Calculated properties

CdHgSeTe (R3m, No. 160) by r2SCAN0 -> calculated widest gap near the Fermi level 1.333 eV, calculated gap between filled and empty levels 1.333 eV
rock-salt PbSe (Fm-3m), (001) surface, 9.2 Å film by PBE+SOC (remark: doubtful: it includes the strain energy of another functional's geometry) -> surface energy 0.26 J/m2
SiHfO₄(100) surface (P4/nbm, No. 125), film 7.5 angstroms in thickness by r2SCAN -> calculated smallest direct gap 4.539 eV
K2ReICl5 (I4mm) by RPBE (remark: doubtful: it includes the strain energy of another functional's geometry) -> energy of formation -1.30 eV/atom
Ru₂ZnSi (ruthenium zinc silicide) (P4/mmm, No. 123), (110) surface, film 8.2 angstroms in thickness by PBEsol -> density of states within about 0.2 eV of the Fermi level 1.033 states/eV per atom
ilmenite NbLiO₃(0001) surface, film 9.2 angstroms in thickness by LDA -> ionization energy 7.04 eV
Nb₂C (niobium carbide) (P-3m1, No. 164) by PBE -> energy of formation -0.55 eV/atom; vs measured: Nb2C (Mo2C type, hexagonal, P63/mmc): formation enthalpy = -190 kJ/mol (298 K)
GaTa₄Se₈ (gallium tantalum selenide) (F-43m, No. 216), neutral Ga on the Se site (3-fold site), 26-site supercell by PBEsol -> density of states within about 0.4 eV of the Fermi level 0.390 states/eV per atom
Na₃LiCu₄O₄ (sodium lithium copper oxide) (Imm2, No. 44) by r2SCAN -> volume 14.1 Å³/atom
ordered Hg₀.₃₇₅Zn₀.₆₂₅S (Pm, No. 6) by PBE (remark: doubtful: it includes the strain energy of another functional's geometry) -> energy of formation -0.52 eV/atom
TiCoSi (titanium cobalt silicide) (P-62m, No. 189), substitutional As impurity at the Si site (next to 3 Co and 6 Ti), x_As = 11.1% by PBEsol -> density of states within about 0.4 eV of the Fermi level 0.766 states/eV per atom
O3-TiNaO₂ (R-3m, No. 166), neutral Ti on the Na site, 28-site supercell by PW91 -> density of states within about 0.4 eV of the Fermi level 0.403 states/eV per atom, spin polarisation near the Fermi level 31.10 %, largest spin moment on one atom 0.537 μB
Si(110) surface, slab thickness 13.6 Å, H-passivated by HSE06 -> calculated band gap 1.58 eV; vs measured: bulk Si (diamond structure, Fd-3m): band gap = 1.12 eV
SnO2 (P3221), (0001) surface, 8.5 Å film by LDA -> calculated band gap 1.86 eV; vs measured: bulk SnO2 (P42/mnm): band gap = 3.6 eV (300 K, optical)
HfTe3 (P21/m), sheet, 3 layers by PBE+D3(BJ) -> work function 4.65 eV
D022 TaAl3 (I4/mmm) by EAM (force field) -> volume 16.8 Å³/atom; vs measured: volume = 15.75 Å³/atom (293 K, diffraction)
NbTaYLaO₈ (C2, No. 5) by r2SCAN (remark: doubtful: it includes the strain energy of another functional's geometry) -> energy of formation -3.51 eV/atom
beta-Ga₂O₃(100) surface (C2/m, No. 12), film 6.0 angstroms in thickness by PBE -> electron affinity 4.95 eV; vs measured: electron affinity = 4 eV (single crystal, (100) face, photoemission spectroscopy)
cubic perovskite HgCsF₃ (Pm-3m, No. 221) by WC -> shear modulus (Hill average) 17.53 GPa, Young's modulus (Hill average) 47.74 GPa, elastic constant C11 96.45 GPa, elastic constant C12 38.07 GPa, elastic constant C44 12.30 GPa
Al2Ga2PAs2Sb (P2) by PET-OMat-S (machine-learned potential) -> volume 24.5 Å³/atom
TiTaSi2 (Immm), (100) surface, 8.9 Å film by r2SCAN -> work function 4.06 eV
HfWS₂Se₂ (P3m1, No. 156), substitutional Sb impurity at the Hf site, substitution level 1/4 by rev-vdW-DF2 -> lattice constant a 3.412 Å, lattice constant c 12.69 Å, mean distance from the doped site to its 6 nearest neighbours 2.723 Å, change in volume per atom 1.060 %
C₂Si (P3m1, No. 156) by PET-MAD-S 1.6 (machine-learned potential) -> volume 8.8 Å³/atom
Nb-Al-Sn compound Nb₆AlSn (Pm-3, No. 200) by r2SCAN -> volume 18.0 Å³/atom
KMgAs (potassium magnesium arsenide) (Pmmn, No. 59), substitutional Bi impurity at the Mg site, biaxially strained by -3% in the ordered crystal's own (100) plane, 1 out of 8 by PBE (remark: doubtful: the moment doesn't fit the electron count, so bands are partly filled on this k-mesh) -> calculated widest gap near the Fermi level 0.761 eV, calculated gap between filled and empty levels 0.000 eV
WSnSe₄ (tungsten tin selenide) (Imma, No. 74) by r2SCAN -> density 6.522 g/cm³, mean distance to the nearest neighbour 2.567 Å, lattice constant a 7.050 Å, lattice constant b 7.980 Å, lattice constant c 11.19 Å, mean distance from Se to its 3 nearest neighbours 2.661 Å
RbBH₄, thin film exposing the (001) face, around 10 Å in thickness, indices relative to the ordered structure's axes by HSE06 -> calculated smallest direct gap 6.725 eV
ordered In₀.₇₅Al₀.₂₅P(010) surface (Cm, No. 8), film 6.2 angstroms in thickness by PBE -> mean distance to the nearest neighbour 2.462 Å, distance between the film's outermost nuclei 4.695 Å, shortest distance between two atoms 2.340 Å
TiZrSe₂Te₂ (Pm, No. 6), substitutional As impurity at the Se site (next to 2 Ti and 1 Zr), substitution level 1/8 by rev-vdW-DF2 (remark: doubtful: it includes the strain energy of another functional's geometry) -> substitution energy 1.33 eV
InGa₅P₆ (indium gallium phosphide) (P1, No. 1), neutral P vacancy (site 5 of 6), 24-atom host supercell, chemical potentials taken from the elemental phases by rSCAN (remark: doubtful: it includes the strain energy of another functional's geometry) -> defect formation energy 2.86 eV
Cu₂AuAgLa₄Se₈ (P2, No. 3) by PBEsol+D3(BJ) (remark: doubtful: it includes the strain energy of another functional's geometry) -> energy of mixing from La2AuCuSe4 and La2AgCuSe4 in the Pma2 structure 0.382 meV/atom
Pt2SiGe (Pmc21) by r2SCAN+SOC -> density of states within about 0.4 eV of the Fermi level 0.240 states/eV per atom